DFT results

With OFR2, we obtain for ScAuAg (space group I4mm) (+2% uniaxial strain along [110]) a density of states within about 0.2 eV of the Fermi level of 0.369 states/eV per atom, a mean Fermi velocity of 5.501 10⁵ m/s, an energy relative to the unstrained cell of 3.962 meV/atom and a uniaxial stress, positive in tension of 3.597 GPa.
With PET-MAD-S 1.6 (machine-learned potential), we obtain for Sr2PdCuAs2 (space group P-6m2) a bulk modulus of 64 GPa.
With DFT-r2SCAN, we obtain for LaAg2GeSi (space group I4mm) (biaxial ε_∥ = +2.4%, (001) plane) (remark: without LO-TO splitting) a highest zone-center phonon frequency of 347 cm-1.
Calculations on LuHAt2 (space group P6_3/mmc) with r2SCAN+D3(BJ) yield a calculated band gap of 2.8 eV.
Calculations on Y2VAsO8 (space group I-4m2) with PET-OMAD-S (machine-learned potential) yield a lowest optical phonon at the zone centre (negative if imaginary) of 99.07 cm⁻¹, a mean lattice thermal conductivity at 300 K of 7.920 W/(m K), a lattice thermal conductivity across the c axis at 300 K of 6.506 W/(m K), a lattice thermal conductivity along the c axis at 300 K of 10.75 W/(m K) and a mean lattice thermal conductivity at 300 K with a single isotope of each element of 7.928 W/(m K).
Calculations on K2PtSb2 (space group Cmcm) with DFT-PBEsol yield a volume of 31 Å³/atom.
Calculations on AgZnAsO4 (space group I-4) (biaxial ε_∥ = +1.5%, (001) plane) with DFT-PBEsol yield a lowest optical phonon at the zone centre (negative if imaginary) of 46.98 cm⁻¹, a mean electronic relative permittivity of 3.969, a long-wavelength refractive index (mean over directions) of 1.992 and a birefringence (extraordinary less ordinary index) of -0.096.
With DFT-r2SCAN, we obtain for MgLa2SiO6 (space group R-3) a formation energy of -3.4 eV/atom.
With rVV10, we obtain for Mo4STe7 (space group P3m1) (remark: without LO-TO splitting) a highest zone-center phonon frequency of 342 cm-1.
With MACE-MPA-0 (machine-learned potential), we obtain for Sr2Bi2O7 (space group Imma) (-0.5% biaxial strain in the (010) plane) (remark: without LO-TO splitting) a highest zone-center phonon frequency of 643 cm-1.
With DFT-r2SCAN, we obtain for Cd2GeSiBi4 (space group I-4) a density of 7.040 g/cm³, a mean distance to the nearest neighbour of 2.758 Å, a lattice constant a of 6.599 Å, a lattice constant c of 12.58 Å and a mean distance from the Bi site to its 4 nearest neighbours of 2.816 Å.
With DFT-PBEsol, we obtain for Ag3NbS4 (space group P-43m) (remark: doubtful) a mean lattice thermal conductivity at 300 K of 3.965 W/(m K) and a mean lattice thermal conductivity at 300 K with a single isotope of each element of 3.982 W/(m K).
Calculations on Ti2HfRh3 (space group P4/mmm) with DFT (LDA) (remark: doubtful: it includes the strain energy of another functional's geometry) yield a formation energy of -0.8 eV/atom.
Calculations on TiO2(B) (space group C2/m) with DFT-r2SCAN (remark: without LO-TO splitting) yield a highest zone-center phonon frequency of 852 cm-1. Measurements on TiO2 (C2/m) find a highest zone-centre phonon of 857 cm⁻¹ (nanostructure, Raman spectroscopy).
Calculations on VMoN2 (space group Pnnm) with PET-MAD-S 1.6 (machine-learned potential) yield a bulk modulus of 294 GPa.
With PBEsol+D3(BJ), we obtain for KAgF2 (space group P63/mmc) a calculated band gap of 1.5 eV.